Simulation summary

trigonal GaGeHSr (No. 156), +2% biaxial strain parallel to (0001) | PBEsol | ε⊥ (normal to the (0001) plane) -1.277 %
tetragonal Ga₃Nb (No. 139), +1.5% biaxial strain parallel to (001) | PBEsol | volume per atom 16 A^3/atom [experimental value: unstrained Ga3Nb (I4/mmm): volume 15.69 Å³/atom (diffraction)]
tetragonal GaInSb₂ (No. 123) | MACE-MPA-0 (machine-learned potential) | c44 8.65 GPa | Poisson's ratio (Hill) 0.330 | vL (polycrystal) 3.295 km s⁻¹ | polycrystalline transverse sound velocity 1.659 km s⁻¹ | Debye temperature from elastic wave velocities 185.9 K
rhombohedral indium fluoride (No. 167) | PBEsol (remark: doubtful) | a-axis length 5.345 Å | length of lattice vector c 14.56 Å [experimental value: a = 5.419, c = 14.43 Å (VF3 type)]